Within optB86b-vdW, chalcopyrite lithium gallium telluride is found to have an a of 6.352 angstrom and a c-axis length of 11.876 angstrom. As measured, it has a = 6.338, c = 11.701 Å (chalcopyrite, 300 K, powder XRD). rock-salt lanthanum monoselenide (Fm3̄m) was studied in r2SCAN+D3, where its a equals 6.074 angstrom. In the lab, it shows a = 6.067 Å (fcc). L12 ZrRh3 (Pm-3m) was studied in DFT (LDA), where its a equals 3.876 angstrom. In experiments on ZrRh3 (Pm-3m), a = 3.926 Å (Cu3Au type). Within MS2, rock-salt potassium chloride (Fm3̄m) is found to have an a of 6.291 angstrom. In experiments on it, a = 6.29 Å (298 K). tetragonal pentamolybdenum trisilicide was studied in MS2, where its a equals 9.623 angstrom and its c-axis length equals 4.882 angstrom. In the lab, it shows a = 9.642, c = 4.905 Å (W5Si3 type). spinel LiTi₂O₄ (Fd3̄m) was studied in r2SCAN+D3, where its a equals 8.351 angstrom. As measured, it has a = 8.405 Å (spinel, powder X-ray diffraction). åkermanite (dicalcium magnesium disilicate) was studied in SCAN, where its a equals 7.799 angstrom and its c-axis length equals 4.971 angstrom. When it is measured, a = 7.839, c = 5.008 Å (348 K, diffraction). orthorhombic cesium lithium sulfate (CsLiSO₄) (Pnma) was studied in DFT-r2SCAN, where its a equals 8.664 angstrom, its b-axis lattice constant equals 5.456 angstrom and its c-axis length equals 9.568 angstrom. In experiments on it, a = 8.82, b = 5.456, c = 9.456 Å (diffraction, on the paper's own axes). Within rVV10, cubic cesium silver bismuth bromide is found to have an a of 11.375 angstrom. When it is measured, a = 11.271 Å (double perovskite). Within PBE0, rhombohedral silver orthoperiodate (Ag₅IO₆) (R3̄c) is found to have an a of 5.964 angstrom and a c-axis length of 32.429 angstrom. When it is measured, a = 5.937, c = 32.147 Å (diffraction). zinc-blende beryllium selenide (F4̄3m) was studied in DFT-HSE06, where its a equals 5.151 angstrom. In experiments on BeSe (F-43m), a = 5.137 Å. Within r2SCAN0, hexagonal barium hexaferrite (BaFe₁₂O₁₉) (P6₃/mmc) is found to have an a of 5.872 angstrom and a c-axis length of 23.026 angstrom. In the lab, it shows a = 5.889, c = 23.18 Å (M-type hexagonal ferrite). L21 Co₂MnSi was studied in r2SCAN+D3, where its a equals 5.560 angstrom. Experimentally, it has a = 5.656 Å (L21 full Heusler). Within HSEsol, CsCl-type TiRu is found to have an a of 3.032 angstrom. Measurements on TiRu (Pm-3m) find a = 3.06 Å (CsCl type). cubic Laves phase LuAl₂ (Fd3̄m) was studied in r2SCAN+D4, where its a equals 7.680 angstrom. Experimentally, it has a = 7.742 Å (Cu2Mg type). cubic lanthanum hexaboride (LaB₆) (Pm3̄m) was studied in r2SCAN+rVV10, where its a equals 4.147 angstrom. Experiment gives LaB6 (Pm-3m) a = 4.153 Å (cubic, CsCl type). eta-TiNi₃ (P6₃/mmc) was studied in AM05, where its a equals 5.032 angstrom and its c-axis length equals 8.208 angstrom. When TiNi3 (P63/mmc) is measured, a = 5.109, c = 8.319 Å (D0_24, 74.77 at.% Ni). D88 pentatitanium trisilicide was studied in MS2, where its a equals 7.436 angstrom and its c-axis length equals 5.101 angstrom. In experiments on Ti5Si3 (P63/mcm), a = 7.429 Å (Mn5Si3 type). cadmium thiogallate (CdGa₂S₄) was studied in PBE+D3, where its a equals 5.529 angstrom and its c-axis length equals 10.213 angstrom. Experimentally, CdGa2S4 (I-4) has a = 5.577, c = 10.08 Å (thiogallate). Within DFT (LDA), monoclinic Bi₂Hg₃S₂Cl₈ (C2/m) is found to have an a of 12.809 angstrom, a b-axis lattice constant of 7.330 angstrom, a c-axis length of 9.083 angstrom and a lattice angle β of 118.15 degrees. In experiments on it, a = 12.938, b = 7.383, c = 9.261 Å (on the paper's own axes). CsCl-type ScRu was studied in revTPSS, where its a equals 3.178 angstrom. Experimentally, it has a = 3.203 Å (experimental lattice constant quoted from earlier work). Th3P4-type Nd₃Te₄ was studied in r2SCAN-L, where its a equals 9.559 angstrom. As measured, Nd3Te4 (I-43d) has a = 9.43 Å (diffraction). tetragonal mercurous fluoride (HgF) (I4/mmm) was studied in revPBE, where its a equals 4.209 angstrom and its c-axis length equals 10.857 angstrom. Experimentally, it has a = 3.66, c = 10.9 Å (calomel type (D3_1)). Within PBE+D3, Pb3(B3O7)(NO3) (Pnma) is found to have an a of 10.444 angstrom, a b-axis lattice constant of 8.089 angstrom and a c-axis length of 11.128 angstrom. When it is measured, a = 10.348, b = 7.891, c = 11.212 Å (293 K, diffraction, on the paper's own axes). monoclinic Pb₂NbO₂(SeO₃)₂Cl (P2₁) was studied in AM05, where its a equals 8.808 angstrom, its b-axis lattice constant equals 5.439 angstrom, its c-axis length equals 10.842 angstrom and its lattice angle β equals 112.73 degrees. Within HSE06+D3, Cr3Si-type triniobium aluminide is found to have an a of 5.077 angstrom. In experiments on it, a = 5.182 Å (polycrystal, X-ray diffraction). antifluorite potassium telluride was studied in DFT-PBEsol, where its a equals 8.092 angstrom. In the lab, K2Te (Fm-3m) shows a = 8.168 Å (antifluorite). Within SCAN, monoclinic K₄Ge(P₂S₆)₂ (C2/c) is found to have an a of 12.212 angstrom, a b-axis lattice constant of 7.877 angstrom, a c-axis length of 23.310 angstrom and a lattice angle β of 100.27 degrees. CdCl2-type nickel chloride was studied in r2SCAN+D3, where its a equals 3.452 angstrom and its c-axis length equals 17.197 angstrom. When it is measured, a = 3.48 Å. Within vdW-DF-cx, YRh2 (Fd-3m) is found to have an a of 7.453 angstrom. In the lab, it shows a = 7.459 Å (C15 Cu2Mg type). mixed-valence perovskite CsAuBr₃ was studied in optB88-vdW, where its a equals 7.751 angstrom and its c-axis length equals 11.367 angstrom. When it is measured, a = 7.759, c = 11.308 Å (tetragonal distorted perovskite, powder X-ray diffraction). orthorhombic potassium thioantimonate was studied in DFT-HSE06, where its a equals 10.835 angstrom, its b-axis lattice constant equals 11.482 angstrom and its c-axis length equals 7.774 angstrom. In experiments on it, a = 10.731, b = 11.279, c = 7.709 Å (powder, 295 K, synchrotron X-ray diffraction, on the paper's own axes).